4H-SiC, +0.5% (10-10) biaxial strain
functional: PBE+D3(BJ)
volume: 11 Å³ per atom
measured: unstrained SiC (27-layer polytype, R3m): volume 10.34 Å³/atom (diffraction)

tetragonal barium zirconium tin oxide Ba2ZrSnO6 (P4/mmm), P = 8 GPa, initial space group P4/mmm
functional: MACE-MPA-0 (machine-learned potential)
volume: 14 Å³ per atom

tetragonal lanthanum cobalt titanium oxide La2CoTiO6 (P4/mmm)
functional: DFT (PBEsol)
density: 7.022 g/cm³
mean distance to the nearest neighbour: 2.050 Å
lattice constant a: 3.873 Å
lattice constant c: 7.578 Å
mean distance from the Co site to its 6 nearest neighbours: 1.917 Å

CuAu-ordered Al0.5Ga0.5N (P-4m2)
functional: PW91
mean electron effective mass: 0.24 electron masses

scheelite-type NaO4I, -1.5% (001) biaxial strain
functional: optB88-vdW
remark: doubtful
hole mass (harmonic mean over directions): 6.768 m_e

rhombohedral K4ZnCSe (R3m), -1% (0001) biaxial strain
functional: PET-OMat-S (machine-learned potential)
volume: 32 Å³ per atom

trigonal InGa2BN4 (P3m1)
functional: PET-MAD-S 1.6 (machine-learned potential)
volume: 11 Å³ per atom

wurtzite InN
functional: PET-MAD-S 1.6 (machine-learned potential)
remark: without LO-TO splitting
highest zone-center phonon frequency: 571 cm⁻¹
measured: InN (F-43m): highest zone-centre phonon 457 cm⁻¹ (film, Raman scattering)

hexagonal scandium silver tin nitride Sc2AgSnN4 (P-6m2)
functional: DFT-LDA
density of states within about 0.2 eV of the Fermi level: 0.291 states/eV per atom

cubic AuAg2In intermetallic (Fm-3m)
functional: DFT (PBE)
remark: without LO-TO splitting
highest zone-center phonon frequency: 126 cm⁻¹

Ag3Cu2NiSn2 (Pm), -0.75% biaxial strain in the (001) plane
functional: DFT (PBE)
lattice constant a: 4.999 Å
lattice constant b: 4.531 Å
lattice constant c: 5.886 Å
density: 9.301 g/cm³
mean distance to the nearest neighbour: 2.749 Å
shortest distance from Cu to its first shell of neighbours: 2.694 Å

tetragonal Cd2HgSeTe2 (I-4m2)
functional: r2SCAN meta-GGA
elastic constant C33: 53.18 GPa
elastic constant C44: 20.45 GPa
Poisson's ratio (Hill average): 0.352
longitudinal speed of sound in a polycrystal: 3.146 km/s
transverse speed of sound in a polycrystal: 1.504 km/s
elastic Debye temperature: 156.9 K

cubic calcium fluoride CaF2 (Fm-3m), +1.2% (001) biaxial strain
functional: DFT (PBEsol)
energy relative to the unstrained cell: 2.083 meV/atom
mean in-plane stress, positive in tension: 2.151 GPa

hexagonal WTaSe2Te2 (P-6m2)
functional: PBE+D3(BJ)
density of states within about 0.2 eV of the Fermi level: 0.829 states/eV per atom

rhombohedral ordered PbSe0.5Te0.5 (R-3m)
functional: DFT (PBEsol)
volume: 31 Å³ per atom

CrBO3 (R-3c), no spin
functional: MS2
remark: doubtful: it includes the strain energy of another functional's geometry
energy relative to the ferromagnetic start: 2280 meV per Cr atom